Calculated properties

HSE06 hybrid DFT predicts that Fe3Co2Pd (1 1 0) (space group P4/mmm) (3.8 Å film) has a net spin moment of 2.19 μ_B/atom.

PBEsol+DMFT gives a (0001) film of Cr3N2 (about 7 Å thick, with P for the outermost N) a maximum long-time d-shell magnetic moment in the paramagnetic phase of 0.661 μB, a largest unscreened (instantaneous) d-shell local moment of 2.135 μB and a QP mass enhancement of 1.608.

HSE06 hybrid DFT gives Ca3SiO4Br2 (0 1 0) (space group P-1) (14.6 Å film) a theoretical E_gap of 5.38 eV.

r2SCAN+D3(BJ) gives the point defect Ge(B) (site 5 of 5) in magnesium heptaboride (MgB7) (space group Imma) (1 in 56) a substitutional energy of 4.05 eV.

evGW0@r2SCAN predicts that Cu2C2N2SeS (space group Pm) has a theoretical E_gap of 3.18 eV.

HSE06 hybrid DFT predicts that the (110) surface of AgCu3 (space group P4/mmm) (7.6 Å film) (remark: doubtful) has a mean density of states in a window of roughly ±0.2 eV centred on E_F of 0.270 states/eV per atom.

r2SCAN meta-GGA predicts that the (11-20) surface of CsScMnBr6 (space group P312) (10.2 Å film) has an E_vac − E_CBM of 3.56 eV.

BLYP predicts that a neutral Hf interstitial in Cs2Li2HfSe4 (space group C222) (36-atom cell) has a theoretical largest energy gap near the Fermi level of 2.124 eV and a theoretical ε(lowest unoccupied) − ε(highest occupied) of 0.334 eV.

BEEF-vdW predicts that the point defect H(i)⁰ in ordered InAs0.4Sb0.6 (space group Cm) (30-atom cell, from the pure elements) (remark: doubtful: it includes the strain energy of another functional's geometry) has a formation energy of 1.46 eV.

r2SCAN meta-GGA gives Cs2LiFeCl6 (space group Fm-3m) (remark: not the ground state) a largest atomic spin magnetic moment of 4.068 μB.

r2SCAN+SOC gives the point defect In(Ga) (site 2 of 5) in Ba2CuGa7 (space group Cmm2) (1 in 21) (remark: doubtful: it includes the strain energy of another functional's geometry) a substitutional energy of 0.15 eV.

In the lab, RbZn2BO3Cl2 (R32) shows an optical gap of 6.26 eV (UV absorption). HSE06 hybrid DFT predicts that RbZn2BO3Cl2 (space group R32) has a theoretical largest energy gap near the Fermi level of 5.539 eV and a theoretical ε(lowest unoccupied) − ε(highest occupied) of 5.539 eV.

MACE-MPA-0 (machine-learned potential) predicts that the (10-10) surface of SrPt2CuSi2 (space group P-3m1) (3.6 Å film) has a surface energy σ of 1.32 J/m^2.

r2SCAN+D3(BJ) gives a 2D form of InSbTe3 (space group Pnma) (2 layers) an E_vac − E_VBM of 5.10 eV.

DFT (PBEsol) gives D0a NbNi3 (0 0 1) (13.5 Å film) a work function φ of 4.31 eV.

HSE12 predicts that La2Ni2Sn (1 0 0) (space group P4/mbm) (3.7 Å film) has a work function φ of 2.30 eV.

DFT (PBEsol) predicts that Hf2Mn3Ge (space group R-3m) has a mean density of states in a window of roughly ±0.4 eV centred on E_F of 1.108 states/eV per atom, a spin polarization near E_F of 29.82 % and a largest atomic spin magnetic moment of 0.461 μB.

PET-OMat-S (machine-learned potential) gives the point defect Bi(Zr) in Mg2HfZrN4 (space group P2/m) (1 in 4) a substitutional energy of 7.38 eV.

MACE-MPA-0 (machine-learned potential) predicts that Ca3MgS3O (space group Amm2) has a mean atomic volume of 21.2 Å^3/atom.

DFT-LDA predicts that Zr4PtGa (space group P4/mcc) has a mean density of states in a window of roughly ±0.4 eV centred on E_F of 1.260 states/eV per atom.

DFT (PBEsol) predicts that a thin (0001)-oriented layer of Mg4PdZn2 (about 7 Å thick (on the ordered crystal's own axes), with Cd for the outermost Mg) has a work function φ of 4.19 eV.

HSE06 hybrid DFT predicts that Sc2Zr2Fe2Si3Ge (space group Cm) has a mean atomic volume of 16.1 Å^3/atom.

When Sb4O5Cl2 (P21/c) is measured, the band gap is 3.36 eV (monoclinic, powder, UV-vis diffuse reflectance). HSE06 hybrid DFT gives Sb4O5Cl2 (space group P21/c) a theoretical largest energy gap near the Fermi level of 3.727 eV and a theoretical ε(lowest unoccupied) − ε(highest occupied) of 3.727 eV.

HSE06 hybrid DFT gives a thin (0001)-oriented layer of Sc2Ni6Si (about 11 Å thick (on the ordered crystal's own axes)) a work function φ of 4.35 eV.

HSE06 hybrid DFT predicts that a 2D form of Pt3TaTeSe7 has a mean density of states in a window of roughly ±0.4 eV centred on E_F of 0.294 states/eV per atom.

r2SCAN+rVV10 predicts that a neutral Bi vacancy in Ti4CuBi2 (space group C2/c) (28-atom cell, from the pure elements) has a formation energy of 3.25 eV.

HSE06 hybrid DFT predicts that ordered PbSe0.5Te0.5 (11-20) (space group R3m) (4.3 Å film) has a surface energy σ of 0.22 J/m^2.

DFT (PBEsol) predicts that SnZrBr6 (space group R-3) has a lowest optical phonon frequency at Γ (imaginary shown as negative) of 36.81 cm⁻¹.

MEAM (force field) predicts that Cr3Co (space group Cmcm) has a mean atomic volume of 11.6 Å^3/atom.

DFT (PBEsol) predicts that the point defect Pt(Pd) (site 1 of 2) in NbWPd2Si2 (space group P21/m) (1 in 8) has a mean density of states in a window of roughly ±0.4 eV centred on E_F of 0.503 states/eV per atom.

PBEsol+DMFT predicts that MnFe2PtNi4 (space group Amm2) has a maximum long-time d-shell magnetic moment in the paramagnetic phase of 3.530 μB and a largest unscreened (instantaneous) d-shell local moment of 3.694 μB.

HSE06 hybrid DFT predicts that the (100) surface of TaWAu (space group P4/nmm) (4.9 Å film) (remark: doubtful: it includes the strain energy of another functional's geometry) has a surface energy σ of 2.73 J/m^2.